DFT results

Formula; Symmetry; Case; Method; Result; experiment
HfRhIn5; P4/mmm; -; PBEsol+DMFT; "largest persistent d-electron local moment in the paramagnet 0.027 μB; largest instantaneous d-shell moment m_inst 1.109 μB; m*/m_band 1.018"; -
Pb3STeSe; C2/m; +1.2% biaxial strain in the (100) plane; PBEsol; "strain energy 1.700 meV per atom; mean biaxial stress (tension positive) 0.774 GPa"; -
V3HfCN3; P4/mmm; on the lattice of Ti3HfCN3; r2SCAN; magnetization M 0.58 μB/atom; -
In4GaN5; I-4; +1.2% biaxial strain in the (001) plane; HSE12; average volume per atom 14.6 Å³ per atom; -
Zr2AuAl3; R-3m; -; WC; average volume per atom 17.5 Å³ per atom; -
Zn2OS; Pmmn; -; optB86b-vdW; theoretical lowest direct band-gap energy E_dir 1.461 eV; -
ZrMnSb; P4/nmm; -; N12; average volume per atom 17.9 Å³ per atom; -
SnSe; Cmcm; on the lattice of PbSe; rev-vdW-DF2; theoretical band gap 0.37 eV; unstrained SnSe (Pnma): band gap = 0.91 eV (300 K, optical absorption edge)